Computed values

BaAsS3 (space group P2_1/c) by r²SCAN -> mass density 3.65 g cm⁻³, E_hull (compound itself excluded from the hull) -1 meV per atom, E_coh per atom 3.92 eV per atom
BiCdO2I (space group P2_1/m) by G0W0 with spin-orbit coupling -> computed energy band gap 3.30 eV [experimental value: BiCdO2I (alloy, I4/mmm): band gap = 2.52 eV (nanostructure, optical absorption edge)]
TlCuO2 (space group Cmcm) by vdW-DF-cx -> formation energy -0.58 eV per atom
β-SbO2 (space group C2/c) by r2SCAN+rVV10 -> magnetic moment 0.00 μB/atom
CsAgF6 (space group R-3) by r²SCAN -> atomic volume 17.6 Å^3/atom
ZnCrO4 (space group Cmcm) by G0W0@r2SCAN (with r2SCAN's spin-orbit coupling added) -> computed direct bandgap Eg,dir (G0W0 with SOC) 3.81 eV, computed Eg,dir − Eg (G0W0+SOC) 0.00 eV
ilmenite AgBiO3 by r2SCAN+rVV10 -> magnetic moment 0.00 μB/atom
LaAg2Si2 (space group I4/mmm) by r2SCAN with the coupling to phonons -> r2SCAN Sommerfeld coefficient 3.76 mJ/(mol K²)
SrPbS2 (space group R-3m) by HSE06 -> computed energy band gap 2.46 eV
NaCaP (space group P4/nmm) by GGA-PBEsol -> Fröhlich coupling constant for electrons 0.78, Fröhlich polaron binding energy for electrons 27.3 meV, ε∞ (polaron model input) 8.25, total (electronic + ionic) dielectric constant used for polaron modeling 18.7, mean LO-phonon energy ELO 34 meV
Cs2PdC2 (space group P-3m1) by r2SCAN+rVV10 with independent particles and HSE06's gap -> high-frequency dielectric constant ε∞ in the independent-particle approximation 4.89, variation of the optical absorption onset with polarisation 0.08 eV, theoretical maximum solar cell efficiency for a film 500 nm thick 9.4 %, α(589 nm) 0.00 per μm
CaTl5PbH (space group P4/nmm) by r²SCAN -> mass density 9.77 g cm⁻³, E_hull (compound itself excluded from the hull) 29 meV per atom, E_coh per atom 2.40 eV per atom, total DOS at the Fermi energy 0.30 per eV per atom
Ac3ScO6 (space group P2_1/c) by r²SCAN (remark: without LO-TO splitting) -> maximum zone-center phonon frequency (no LO-TO splitting) 588 cm^-1
MoO3·2H2O (space group P2_1) by r2SCAN+rVV10 -> atomic volume 9.4 Å^3/atom
HfW3O8 (space group P3m1) by HSE06 -> formation energy -2.32 eV per atom
cotunnite SrF2 by HSE06 -> computed energy band gap 9.30 eV
Ca2(CN2)F2 (space group P2_1/m) by HSE06 -> atomic volume 14.4 Å^3/atom
Tl2O (space group R-3m) by r²SCAN -> electron density-of-states effective mass 0.66 m_0, smallest principal value of the conduction-band effective mass tensor 0.17 m_0, electron effective mass in the heaviest direction 0.37 m_0, vertical energy gap from the conduction band edge to the next band up 0.52 eV, hole density-of-states effective mass 2.69 m_0, hole effective mass in the lightest direction 0.32 m_0
NaSbF6 (space group P312) by r²SCAN -> mass density 3.68 g cm⁻³, E_hull (compound itself excluded from the hull) -190 meV per atom, E_coh per atom 3.84 eV per atom
CdSbSe2I (space group C2/m) by r2SCAN+rVV10 -> largest principal effective mass of holes 1.691 m_0, splitting between the top two valence bands at the VBM 0.14 eV, limited DOS effective mass of electrons 0.78 m_0
K2SnH2S3 (space group P1) by r2SCAN+rVV10 -> magnetic moment 0.00 μB/atom
PbI2 (space group Pnma) by r2SCAN+rVV10 -> formation energy -0.71 eV per atom [experimental value: PbI2 (P-3m1): formation enthalpy = -167 kJ/mol]
TaBO4 (space group I4_1/amd) by HSE06, of the electrons alone, at long wavelengths -> refractive index n 2.113, birefringence Δn 0.021
TlAuO2 (space group Cmcm) by r²SCAN -> r2SCAN-calculated average mh* 1.42 m_0, electron density-of-states effective mass 3.80 m_0, smallest principal value of the conduction-band effective mass tensor 0.91 m_0, electron effective mass in the heaviest direction 3.95 m_0, vertical energy gap from the conduction band edge to the next band up 0.39 eV, hole density-of-states effective mass 4.00 m_0